Ni0.75Cu0.25Nb2O6 (space group Pbcn), random alloy by HSE06 → calculated E_gap 3.47 eV
GaxAs1−xP (x = 0.633) (space group #216), random solid solution by HSE06 (remark: The cell didn't keep the structure that is given, since its atoms moved up to 0.9 Å from their sites and it was strained by 7%, so its values are those of a distorted form) → calculated E_gap 0.48 eV
(SbxIn1−x)2S3 (x = 0.75) (space group #62), random solid solution by HSE06 (remark: The cell didn't keep the structure that is given, since its atoms moved up to 1.0 Å from their sites, the atoms of one kind of site moved 0.91 Å together and it was strained by 12%, so its values are those of a distorted form) → calculated E_gap 1.87 eV
ScNb0.25Ta0.75O4 (space group P2/c), random alloy by HSE06 → calculated E_gap 5.42 eV
YVxMn1−xO3 (x = 0.75) (space group #62), random solid solution by HSE06 → calculated E_gap 1.39 eV
B0.933V0.067N (space group P63/mmc), random alloy by HSE06 → calculated E_gap 2.42 eV
hexagonal Cu9Mn3La2P7 (space group #174) by r²SCAN → calculated E_gap 0.00 eV
3R-TaSe2 (space group R3m) by r2SCAN+rVV10 → calculated E_gap 0.15 eV [measured: band gap 0 eV (a metal, no gap)]
NixMg1−xO (x = 0.125) (space group #225), random solid solution by HSE06 → calculated E_gap 5.53 eV
(InxLa1−x)2O3 (x = 0.75) (space group #206), random solid solution by HSE06 → calculated E_gap 2.99 eV
monoclinic C4H6DyFO6 (space group #12) by r2SCAN+rVV10 (remark: 4f levels left out) → calculated E_gap 5.27 eV
Ca(VxRh1−x)2O4 (x = 0.25) (space group #62), random solid solution by HSE06 → calculated E_gap 2.57 eV
InxAl1−xAs (x = 0.111) (space group #216), random solid solution by HSE06 → calculated E_gap 2.08 eV
KV4O10 (space group Cmcm) by r²SCAN → calculated E_gap 0.00 eV
ScVxP1−xO4 (x = 0.5) (space group #141), random solid solution by HSE06 → calculated E_gap 4.54 eV [measured: undoped ScV0.5P0.5O4 (alloy, I41/amd): band gap 3.46 eV (295 K, diffuse reflectance)]
VO2(M1) by r2SCAN+U → calculated E_gap 0.51 eV [measured: band gap 0.6 eV]